## Fe2IrAl3 in P4/mmm
mBEEF results
density of states within about 0.2 eV of the Fermi energy: 0.660 states/eV per atom
spin polarization ratio near the Fermi energy: -65.29 %
highest spin moment of any atom: 0.511 Bohr magnetons

## 1T-PdSe<sub>2</sub>, 2D form, 3 layers
HSEsol results
workfunction: 5.22 eV
lab value: PdSe2 (puckered pentagonal layered, Pbca): work function = 4.88 eV (film, 20 layers, Kelvin probe force microscopy)

## rhombohedral Lu<sub>4</sub>Sr<sub>3</sub>O<sub>9</sub> in R3, Er-on-Lu substitution (site 1 of 4), 1 in 8
PET-OMat-S+D3(BJ) (machine-learned potential) results
substitution energy: 0.19 eV

## Cu7GaSi2 in I4/mmm, (100) surface, 4.0 Å film
DFT (r2SCAN) results
remark: doubtful
workfunction: 4.61 eV

## monoclinic Sn<sub>2</sub>Ti<sub>2</sub>S<sub>5</sub>Se<sub>3</sub> in Cm, N-on-S substitution (site 3 of 4), 1 in 10
hybrid DFT (HSE06) results
computed maximum bandgap in the neighbourhood of the Fermi energy: 0.312 eV
computed highest occupied to lowest unoccupied eigenvalue gap: 0.000 eV

## rhombohedral RuRbF<sub>6</sub> in R-3m, (11-20) surface plane, 11.7 Å film
r²SCAN+D3(BJ)-ATM results
ionization energy: 8.30 eV

## hexagonal LuLaO<sub>3</sub> in P-6m2
DFT-PBEsol results
VRH shear modulus G: 39.45 GPa
Hill Young's modulus E<sub>H</sub>: 105.8 GPa
elastic modulus C<sub>11</sub>: 144.5 GPa
elastic modulus C<sub>12</sub>: 94.89 GPa
elastic modulus C<sub>13</sub>: 53.60 GPa
elastic modulus C<sub>33</sub>: 335.2 GPa

## CoAsS in P213
DFT (LDA) results
computed maximum bandgap in the neighbourhood of the Fermi energy: 0.864 eV
computed highest occupied to lowest unoccupied eigenvalue gap: 0.864 eV
lab value: CoAsS (cobaltite, Pca21): band gap = 0.5 eV

## CoCr2Se4 in C2/m, (001) surface, 10.9 Å film
DFT-PBEsol results
workfunction: 4.96 eV

## rhombohedral CuLuO<sub>2</sub> in R-3m
DFT (r2SCAN) results
electron effective mass m*: 0.68 m_e

## Ge5SSe3Te in R3m, (11-20) surface, 5.9 Å film
HISS results
computed lowest direct bandgap: 1.482 eV

## YCuSi in Pmmm, neutral Y vacancy (next to 4 Cu and 8 Si), 24-atom cell
DFT-PBEsol results
density of states within about 0.4 eV of the Fermi energy: 0.535 states/eV per atom

## Mg2Co3Ga in R-3m, Fe substituting for Co, 1 in 12
hybrid DFT (HSE06) results
density of states within about 0.4 eV of the Fermi energy: 0.300 states/eV per atom
spin polarization ratio near the Fermi energy: -8.63 %
net spin magnetic moment per cell: 21.23 Bohr magnetons
highest spin moment of any atom: 2.854 Bohr magnetons

## SrAgZnSi2 in I-4m2, (100) surface, 6.4 Å film
hybrid DFT (HSE06) results
density of states within about 0.2 eV of the Fermi energy: 0.336 states/eV per atom

## hexagonal CrBaS<sub>3</sub> in P6<sub>3</sub>/mmc, Yb-on-Ba substitution, 25% Yb
DFT (r2SCAN) results
remark: 4f moments left out
density of states within about 0.4 eV of the Fermi energy: 0.569 states/eV per atom
spin polarization ratio near the Fermi energy: 69.64 %
net spin magnetic moment per cell: 9.132 Bohr magnetons
highest spin moment of any atom: 2.695 Bohr magnetons

## Rb4GaI5 in I4
rev-vdW-DF2 results
remark: doubtful: it includes the strain energy of another functional's geometry
formation energy: -1.51 eV/atom

## CaAg3Ga2 in P6/mmm, Si substituting for Ga, 1 in 12
MACE-MPA-0 (machine-learned potential) results
substitution energy: 0.53 eV

## tetragonal Al<sub>2</sub>InIr<sub>3</sub> in P4/mmm, (110) surface plane, 6.3 Å film
r²SCAN+rVV10 results
workfunction: 4.97 eV

## Rb2KNbO4 in I-42m, Ca substituting for K, 1 in 4
DFT-PBEsol results
remark: doubtful
net spin magnetic moment per cell: 0.185 Bohr magnetons
highest spin moment of any atom: 0.021 Bohr magnetons

## Sc2Sb2Se3Te3 in Cm, sheet, 1 layer
HSE06+D3(BJ) results
computed bandgap: 1.24 eV

## tetragonal Y<sub>2</sub>Mg in P4/mmm, (110) surface plane, 7.8 Å film
PET-MAD-S 1.6 (machine-learned potential) results
surface energy γ: 0.99 J m⁻²

## orthorhombic Ni<sub>3</sub>CoVSi<sub>7</sub> in Amm2, Ga-on-Si substitution (site 3 of 5), 1 in 14
DFT (r2SCAN) results
density of states within about 0.4 eV of the Fermi energy: 0.260 states/eV per atom

## orthorhombic Pt<sub>2</sub>Te<sub>3</sub>Se in Pmc2<sub>1</sub>
DFT (r2SCAN) results
remark: doubtful: it includes the strain energy of another functional's geometry
excess enthalpy over a mechanical mixture of Pnma PtTe<sub>2</sub> and Pnma PtSe<sub>2</sub>: -7.861 meV atom⁻¹

## CsZnAs in P-6m2, (11-20) surface, 6.3 Å film
DFT (r2SCAN) results
EA: 2.17 eV

## triclinic VMnP<sub>2</sub>O<sub>8</sub>F<sub>2</sub> in P-1
DFT (r2SCAN) results
lattice constant a: 5.045 Å
b: 5.078 Å
c: 7.225 Å

## rhombohedral MnB<sub>2</sub>SnO<sub>6</sub> in R-3, Ga-on-B substitution, 1 in 8
hybrid DFT (HSE06) results
computed maximum bandgap in the neighbourhood of the Fermi energy: 3.503 eV
computed highest occupied to lowest unoccupied eigenvalue gap: 3.503 eV
net spin magnetic moment per cell: 20 Bohr magnetons
highest spin moment of any atom: 4.523 Bohr magnetons

## Mg2GeSe4 in I-42m, (101) surface, 5.2 Å film
DFT-PBEsol results
ionization energy: 6.31 eV

## monoclinic CoMnO<sub>4</sub> in C2/m, 2D form, 2 layers
DFT (r2SCAN) results
EA: 7.73 eV

## monoclinic Al<sub>3</sub>Ga<sub>4</sub>N<sub>7</sub> in Cm, neutral N-site vacancy (site 5 of 7), 28-atom cell, from the pure elements
DFT (r2SCAN) results
formation energy E<sub>f</sub>: 4.59 eV

## monoclinic Lu2O3 in C2/m, S substituting for O (site 2 of 5), 1 in 18
PBE0 results
computed maximum bandgap in the neighbourhood of the Fermi energy: 5.551 eV
computed highest occupied to lowest unoccupied eigenvalue gap: 5.551 eV
lab value: undoped Lu2O3 (cubic, Ia-3): band gap = 5.8 eV

## monoclinic Zr<sub>6</sub>Ba<sub>2</sub>O<sub>13</sub> in C2/m, neutral Ba-on-Zr antisite defect (site 2 of 3), 42-atom cell
mBEEF results
density of states within about 0.4 eV of the Fermi energy: 0.091 states/eV per atom

## triclinic SnCsFBr<sub>2</sub> in P-1
DFT (r2SCAN) results
computed maximum bandgap in the neighbourhood of the Fermi energy: 3.195 eV
computed highest occupied to lowest unoccupied eigenvalue gap: 3.195 eV